At the PBEsol level, rhombohedral Al₃₆MnTi₃₆Zr₃₅ in R3̄m shows a volume of 17.9 Å³ per atom.
According to r2SCAN, the (112̄0) hexagonal BHf₅Pb₃ surface in P6₃/mcm has a surface energy of 1.31 J/m².
At the HSE06 level, AgAlTeSe in I212121 shows a theoretical least direct gap of 2.07 eV.
At the r2SCAN, at 300 K with vibrations level, monoclinic C₅Ta₂Ti₄ in C2/m shows a volume at 300 K with vibrations by r2SCAN of 11.55 Å³ per atom.
According to r2SCAN, the (20-1) surface of Li2Nb4O11 in C2/c has a surface energy of 0.91 J/m².
According to r2SCAN, the (010) surface of Cu2Au5Al in Pbam has a surface energy of 1.14 J/m².
According to PBEsol, tetragonal Ge₂TaZr₂ in P4/mbm has a volume of 17.9 Å³ per atom.
According to HSE06, SrAl2O4 in P21 has a theoretical least direct gap of 6.04 eV. Experimentally, it has an optical gap of 6.5 eV (onset of fundamental absorption in VUV spectra).
According to r2SCAN, ScRh3Si2 in P6/mmm has a bulk modulus of 196 GPa.
At the DD-RSH-CAM level, monoclinic O₆SbSr₂Y in P2₁/c shows a theoretical band gap by DD-RSH-CAM of 7.40 eV.
According to r2SCAN+rVV10, the (211) surface of Ba3Sn2 in P4/mbm has a work function of 2.69 eV.
At the PBE0 level, triclinic CrMg₈O₃₂P₈Sr₃ in P1̄ (remark: the magnetic order is undecided) shows a net moment of 0.08 μB per atom.